Calculated properties

crystal  space group  case  theory  remark  volume [A^3/atom]  lab value
tetragonal HfRu2Sb2Zr  No. 115  -  GGA-PBEsol  -  20.4  -
In3BSbAs3  R3m  -  r²SCAN  -  26.0  -
trigonal Ge2SiSn3  No. 156  -  r2SCAN+rVV10  -  27.9  -
rhombohedral LaSSbSr  No. 160  -  r²SCAN  -  31.9  -
cubic CsLiO4Te  No. 216  -  r²SCAN  -  22.0  -
tetragonal NPSc2  No. 123  -  r2SCAN+D3(BJ)-ATM  -  15.1  -
Y3PdAg2  P4/mmm  at 0.5 GPa  HSE06  -  23.2  -
Mg2Cd2Te3S  Pm  -  r²SCAN  -  34.2  -
hexagonal C2HfSi  No. 186  -  PET-OMAD-S+D3(BJ) (machine-learned potential)  -  12.8  -
rhombohedral Au4P2Sr  No. 166  -  HISS  -  19.8  -
Ag2CaSnCl6  R3  -  PET-MAD-S 1.6 (machine-learned potential)  -  26.7  -
S  P3221  -  rVV10  doubtful: it relaxed to a cell whose proportions differ from the given one's by over 8%  23.9  S (Fddd): volume = 25.32 Å³/atom (diffraction)
CaAu4Sb2  R-3m  -  GGA-PBEsol  -  21.5  -
hexagonal Mg6SSe5  No. 189  -  PET-OMAD-S (machine-learned potential)  -  19.8  -
monoclinic AsBr2Pb4Sb  No. 10  -  N12-SX  -  32.8  -
rhombohedral AgBrO2Sr2  No. 166  -  GGA-PBEsol  -  22.5  -
Mo2IrNi  Pmmm  -  MACE-MPA-0 (machine-learned potential)  -  14.0  -
Zr3NbCN3  Amm2  -  LDA  -  11.5  -
orthorhombic CdSeTeZn  No. 25  (001) plane strained biaxially by +2%  GGA-PBEsol  -  28.4  -
rhombohedral AsAuSr2  No. 160  -  GGA-PBEsol  -  31.7  -
spinel magnesium orthosilicate  -  -1.5% [111] uniaxial strain  GAM  -  9.5  unstrained Mg2SiO4 (Fd-3m): volume = 9.36 Å³/atom (diffraction)
tetragonal Nb7Pt  No. 123  -  optB88-vdW  -  17.9  -
tetragonal ordered Hg0.5Zn0.5Te  No. 115  -  MACE-MPA-0 (machine-learned potential)  -  33.3  -
cubic ordered Al0.75In0.25N  No. 215  -  r²SCAN  -  11.6  -